First-principles data

## MgS (P6$_3$mc)
HSE06@PBE results
calculated smallest direct gap: 4.496 eV

## InGa$_3$O$_6$ (Pc)
PBE0@PBE results
calculated smallest direct gap: 4.367 eV
lab value: In0.5Ga1.5O3 (alloy, monoclinic beta-Ga2O3 type (dominant), C2/m): band gap = 4.55 eV (film)

## BaHfO$_2$F$_2$ (R3m), at 1.5 GPa
HSE06@PBE results
calculated smallest direct gap: 6.418 eV

## GaSe, sheet, +0.8% biaxial strain in its plane
HSE06@PBE results
calculated smallest direct gap: 2.851 eV

## Cs2RbInF6 (Fm-3m)
PBE results
calculated smallest direct gap: 5.485 eV

## In3GaAlAs5 (R3m)
r2SCAN results
calculated smallest direct gap: 0.323 eV

## Mg2CdZn3Se6 (P3m1), -1% biaxial strain in the (11-20) plane
PBE0@PBE results
calculated smallest direct gap: 2.805 eV

## CdMg$_3$O$_4$ (P3m1), shear strain of +5.4% between the [0001] and [11-20] directions
HSE06@PBE results
calculated smallest direct gap: 2.559 eV

## Pb$_2$ZrSnO$_6$ (P4mm)
LDA results
calculated smallest direct gap: 2.270 eV

## CdZnSeTe (Pmm2), -1% biaxial strain in the (001) plane
HSE06@PBE results
calculated smallest direct gap: 1.491 eV

## PtPdF$_8$ (C2)
HSE03 results
calculated smallest direct gap: 1.760 eV

## LiTaO3 (Cmcm)
GW (G0W0@PBE) results
calculated smallest direct gap: 5.742 eV
lab value: LiTaO3 (R3c): smallest direct gap = 4.9 eV (298 K)